DFT results

According to LDA, orthorhombic CuKS3Zr (Cmcm) has a calculated direct band gap of 0.514 eV. Experiment gives it a band gap of 1.4 eV (powder, diffuse reflectance).